We ran HSE06 on K3TaSe3S (Cm) and found that its theoretical minimum direct band gap is 3.624 eV.
When CdSnS2 (R-3m) is calculated with HSE06, the theoretical minimum direct band gap is 0.792 eV.
We ran HSE06 on MgInAlO4 (R3m) (under uniaxial strain of +2% in the [0001] direction) and found that its theoretical minimum direct band gap is 4.461 eV.
When Al3PAs2 (P3m1) (+0.8% (0001) biaxial strain) is calculated with DD-r²SCANH, the theoretical minimum direct band gap is 3.186 eV.
When Cs2CdO2 (I4/mmm) is calculated with DD-RSH-CAM, the theoretical minimum direct band gap is 4.641 eV.
We ran HSE06 on KCaP (P4/nmm) and found that its theoretical minimum direct band gap is 2.626 eV.
We ran HSE06 on B2PAs (I-42d) and found that its theoretical minimum direct band gap is 2.089 eV.
We ran MGGAC on Rb2AuCuSe2 (C2/m) (under uniaxial strain of +1% in the [100] direction) and found that its theoretical minimum direct band gap is 1.975 eV.
When Pb2InNbO6 (Fm-3m) is calculated with PBEsol, the theoretical minimum direct band gap is 2.479 eV.
We ran r²SCAN on Ag2HgGeSe3Te (Cm) (pressurized to 4 GPa) and found that its theoretical minimum direct band gap is 0.153 eV.
We ran r²SCAN on Mg4Zn3O7 (I4/mmm) ((001) plane strained biaxially by -4.5%, remaining dimensions unchanged) and found that its theoretical minimum direct band gap is 4.123 eV.
We ran RS-DDH on ZnAl2SeTe3 (P1) and found that its theoretical minimum direct band gap is 2.563 eV.
Experiment gives CaS (Fm-3m) a smallest direct gap of 5.34 eV. When calcium sulphide (R3m) is calculated with rSCAN, the theoretical minimum direct band gap is 3.660 eV.
We ran HSE06+D3(BJ) on ordered AlSe0.75S0.25 (Cm) and found that its theoretical minimum direct band gap is 2.117 eV, its directionally averaged hole effective mass (harmonic mean) is 0.460 m0, its Voigt–Reuss–Hill shear modulus is 22.62 GPa, its isotropic Young's modulus in the Voigt–Reuss–Hill (VRH) scheme is 56.39 GPa and its VRH Poisson's ratio is 0.246.
When YbCd2Sb2 (P-3m1) is calculated with HSE06 (remark: doubtful), the theoretical minimum direct band gap is 0.673 eV.
In experiments on unstrained Ca2InSbO6 (P21/c), the band gap is 4.5 eV (powder, diffuse reflectance). We ran HSE06 on Ca2InSbO6 (C2/m) ((100) plane strained biaxially by +1.6%, remaining dimensions unchanged) and found that its theoretical minimum direct band gap is 3.717 eV.
We ran DD-r²SCANH on RbCu3Se2 (P-3m1) and found that its theoretical minimum direct band gap is 2.944 eV.
Measurements on unstrained RuGe (B20 cubic, P213) find a band gap of 0.15 eV (ceramic, electrical resistivity). We ran GW (G₀W₀@HSE06) on FeSi-type RuGe (under uniaxial strain of +1% in the [111] direction) (remark: doubtful) and found that its theoretical minimum direct band gap is 0.620 eV.
We ran HSE06 on ordered AlSb0.25P0.75 (Amm2) and found that its theoretical minimum direct band gap is 1.142 eV.
When Fr2KYI6 (Fm-3m) is calculated with HISS, the theoretical minimum direct band gap is 4.769 eV.
When ordered Ge0.75Si0.25 (P3m1) is calculated with HSE06, the theoretical minimum direct band gap is 0.592 eV.
When InB4PSb4 (I-4) is calculated with BEEF-vdW, the theoretical minimum direct band gap is 1.192 eV.
When CdN6 (C2) is calculated with HSE06, the theoretical minimum direct band gap is 3.480 eV.
When AgCdAsS4 (I-4) is calculated with HSE06, the theoretical minimum direct band gap is 2.589 eV.
We ran rVV10 on AgAuN4Te2 (P-1) (+1.5% uniaxial strain along [010]) and found that its theoretical minimum direct band gap is 0.884 eV.
When RbAg3Se2 (P-3m1) (same cell size and shape as CsAg3Se2) is calculated with LDA (VWN), the theoretical minimum direct band gap is 1.922 eV.
When GaAl2BN4 (I-42m) (-3% biaxial strain in the (001) plane) is calculated with mBJ, the theoretical minimum direct band gap is 4.727 eV.
When Ca4N2ClI (P-6m2) (under uniaxial strain of -3% in the [11-20] direction) is calculated with GLLB-SC, the theoretical minimum direct band gap is 4.188 eV.
We ran HISS+SOC on BiSbOS2 (P4/nmm) and found that its theoretical minimum direct band gap is 0.471 eV.
We ran HSE06 on Al3PSb2 (P3m1) (pressurized to 1.5 GPa) and found that its theoretical minimum direct band gap is 1.060 eV.
In experiments on GaAl2N3 (alloy, P63mc), the band gap is 4.87 eV (film, optical transmittance and reflectance). When GaAl2N3 (P-3m1) (pressurized to 8 GPa) is calculated with HSE06, the theoretical minimum direct band gap is 5.851 eV.
When Cs2Ag2ThS4 (C2/m) is calculated with HSEsol, the theoretical minimum direct band gap is 2.316 eV.